{"formula": "SnSi7C3Ge5", "sg": "R3m", "xc": "r²SCAN", "volume [Å³ per atom]": 17.7}
{"formula": "CaCu5-type LaNi₅", "xc": "r²SCAN", "net moment [μB per atom]": 0.27}
{"formula": "Ta₂CoAg", "sg": "No. 25", "xc": "SevenNet-l3i5 (machine-learned potential)", "lowest optical phonon at the zone centre (negative if imaginary) [cm⁻¹]": -29.78}
{"formula": "Ti₄CoAl₃", "sg": "No. 8", "xc": "r²SCAN", "volume [Å³ per atom]": 15.3}
{"formula": "In₂B₃N₄As", "sg": "No. 44", "case": "+4.5% biaxial strain in the (001) plane, other dimensions held", "xc": "r²SCAN+D3(BJ)", "calculated band gap [eV]": 0.00}
{"formula": "Nb₂Co₃Cu", "sg": "No. 166", "case": "+2% biaxial strain in the (10-10) plane", "xc": "revTPSS", "density of states within about 0.2 eV of the Fermi level [states/eV per atom]": 1.441}
{"formula": "SnHgZn₂S₄", "sg": "No. 121", "case": "-2% biaxial strain in the (001) plane", "xc": "r²SCAN", "volume [Å³ per atom]": 23.8}
{"formula": "C3H6N6O5", "sg": "P21/c", "xc": "DD-r²SCANH", "calculated smallest direct gap [eV]": 4.945}
{"formula": "Pt₃Cu₂", "sg": "No. 166", "xc": "r²SCAN", "bulk modulus [GPa]": 226}
{"formula": "NaAgCrO4", "sg": "I-4", "xc": "vdW-DF-C09", "mean electron mass [electron masses]": 1.24}
{"formula": "ordered PbS₀.₂₅Se₀.₂₅Te₀.₅", "sg": "No. 47", "xc": "r²SCAN", "calculated band gap [eV]": 0.36}
{"formula": "Zr₂MnCd", "sg": "No. 123", "case": "at 7.5 GPa", "xc": "GGA-PBEsol", "lattice constant a [Å]": 4.546, "lattice constant c [Å]": 3.346, "density [g/cm³]": 8.398, "mean distance to the nearest neighbour [Å]": 2.823, "mean distance from the Cd site to its 8 nearest neighbours [Å]": 2.823}
{"formula": "Ni₃In₂Se₂ shandite", "case": "+2% biaxial strain in the (0001) plane", "xc": "optB88-vdW", "density of states within about 0.2 eV of the Fermi level [states/eV per atom]": 0.587}
{"formula": "CsNa2Bi", "sg": "Fm-3m", "xc": "MACE-MPA-0 (machine-learned potential)", "bulk modulus [GPa]": 21}
{"formula": "Br", "sg": "Cmce", "experiment": "volume = 32.99 Å³/atom (170 K, diffraction)", "xc": "r²SCAN+D3(BJ)", "volume [Å³ per atom]": 31.3}
{"formula": "Ag7Cu3", "sg": "C2/m", "case": "at 12 GPa", "xc": "r²SCAN", "volume [Å³ per atom]": 14.3}